Simulation summary

Compound & Symmetry & Case & expt. & Method & Remark & Result \\
\hline
Ba2 O6 Se1 Zn1 & Fm-3m & - & - & DFT-PBEsol & - & bulk modulus K 134 GPa \\
Au3 Se4 V1 & P-43m & ε_biax = +0.75% in the (110) plane & - & DFT-PBEsol & - & lowest optical-branch frequency at the BZ center (negative for an imaginary mode) 32.21 cm⁻¹ \\
O2 Pd1 & Pa-3 & - & - & DFT (LDA) & doubtful: it includes the strain energy of another functional's geometry & formation energy -0.21 eV atom⁻¹ \\
Mo1 O4 Sr1 & C2/c & - & Mo1 O4 Sr1 (I41/a): volume = 14.59 Å³/atom (diffraction) & DFT-PBEsol & doubtful: it relaxed to a cell whose proportions differ from the given one's by over 8% & atomic volume 14.2 Å^3/atom \\
Pd4Au & C2/m & - & - & EAM (force field) & - & atomic volume 15.2 Å^3/atom \\
Ag1 Cu1 In2 S2 Se2 & P1 & - & - & DFT-PBEsol & - & bulk modulus K 63 GPa \\
Ag1 In1 O8 S2 & C2/m & - & - & SevenNet-0 (machine-learned potential) & - & formation energy -1.31 eV atom⁻¹ \\
hexagonal ZnTe & P63mc & [11-20], [0001] shear strain component = +3.6% & ZnTe (P63mc): band gap = 2.3 eV (nanostructure, micro-photoluminescence of single nanowires at room temperature) & AM05 & - & calculated minimum direct band gap 1.220 eV \\
Hf1 N3 Nb1 Ti1 & P312 & - & - & DFT-HSE06 & - & electronic DOS in a window of about ±0.4 eV centered on the Fermi energy 0.392 states/eV per atom \\
Mg1 Pt1 Zn1 & Pm & - & - & PET-MAD-S 1.6 (machine-learned potential) & - & formation energy -0.59 eV atom⁻¹ \\
Bi4 Hg1 Pb2 Zn1 & I-4 & - & - & DFT-HSE06 & - & formation energy 0.12 eV atom⁻¹ \\
Mo2C & R-3m & - & - & DFT-r2SCAN & without LO-TO splitting & ω_max(Γ) 630 cm⁻¹ \\
Al1 In1 P1 Sb1 & P-4m2 & - & - & SCAN & - & harmonic mean of the directional hole effective masses 0.140 m_e \\
Au1 Ca1 & Cmcm & - & - & r2SCAN+D4 & doubtful & mean Fermi speed 5.424 10⁵ m/s \\
Al1 Li2 Lu1 O4 & I-42m & - & - & PET-OMAD-S (machine-learned potential) & doubtful: it relaxed to a cell whose proportions differ from the given one's by over 8% & atomic volume 10.6 Å^3/atom \\
RhPd & R-3m & - & - & DFT (LDA) & - & electronic DOS in a window of about ±0.2 eV centered on the Fermi energy 1.668 states/eV per atom; mean Fermi speed 3.887 10⁵ m/s; direction-averaged Drude plasma frequency 7.940 eV; in-plane Drude plasma frequency 7.852 eV; unscreened plasma frequency along c 8.114 eV; orientationally averaged ρλ figure of merit 3.881 10⁻¹⁶ Ω m² \\
GaAl4P2As3 & I-4m2 & - & - & AM05 & - & formation energy -0.42 eV atom⁻¹ \\
Br3 Cl1 Ge1 Na2 & Immm & - & - & DFT-PBEsol & without LO-TO splitting & ω_max(Γ) 168 cm⁻¹ \\
Ge1 Rh1 Si2 Sr1 & I4mm & - & - & PBEsol+DMFT & - & long-time d-shell moment in the paramagnet (maximum over sites) 0.000 μB; largest instantaneous d-electron local moment 1.109 μB; quasi-particle mass in units of the bare band mass 1.019 \\
Cl1 Li4 N1 & R-3m & ε_biax = -1% in the (0001) plane & - & DFT (LDA) & - & m_e* 0.41 m_e \\
CdHg2Zn3S6 & Pmm2 & - & - & Stillinger-Weber (force field) & - & lowest optical-branch frequency at the BZ center (negative for an imaginary mode) 33.00 cm⁻¹ \\
Sn3SeS5 & P3m1 & +1.5% biaxial strain in the (0001) plane, other dimensions held & - & HSE06+D3(BJ) & without LO-TO splitting & ω_max(Γ) 360 cm⁻¹ \\
TiTaCr4 & F-43m & -2% biaxial strain in the (110) plane & - & r2SCAN+rVV10 & - & atomic volume 13.1 Å^3/atom \\
Cs2 H4 Pd1 & P42/mnm & [001] axis strained uniaxially by +3.6% & - & DFT-r2SCAN & - & unit-cell edge length a 6.143 Å; length of lattice vector c 9.244 Å; volumetric mass density 3.582 g/cm3; mean nearest-neighbor separation 2.076 Å; minimum first-shell distance around H 1.648 Å; largest H–ligand distance in the first coordination shell 1.651 Å \\
KSnH & Ama2 & -2% biaxial strain in the (001) plane & - & DFT (LDA) & without LO-TO splitting & ω_max(Γ) 1500 cm⁻¹ \\
Cu2SnS3 & Cc & +1% uniaxial strain along [001], other dimensions held & - & DFT-r2SCAN & without LO-TO splitting & ω_max(Γ) 351 cm⁻¹ \\
Na2 Rb2 Se1 Te1 & P4mm & - & - & PBEsol+SOC & - & formation energy -1.02 eV atom⁻¹ \\
Ba1 O9 Sr2 Y4 & R3 & - & - & DFT-PBEsol & - & m_e* 0.43 m_e \\
In3 Ni1 Se6 V2 & P-62m & - & - & SOGGA & - & formation energy -0.37 eV atom⁻¹ \\
Ga2Al2N3P & P3m1 & +0.8% biaxial strain in the (0001) plane & - & DFT-PBEsol & - & lowest optical-branch frequency at the BZ center (negative for an imaginary mode) 71.79 cm⁻¹ \\
B1 Ga2 In1 P4 & R3m & ε_biax = +0.5% in the (0001) plane & - & GFN1-xTB (tight binding) & without LO-TO splitting & ω_max(Γ) 648 cm⁻¹ \\
In2 S2 Te1 & Cc & - & - & DFT-HSE06 & - & bulk modulus K 19 GPa \\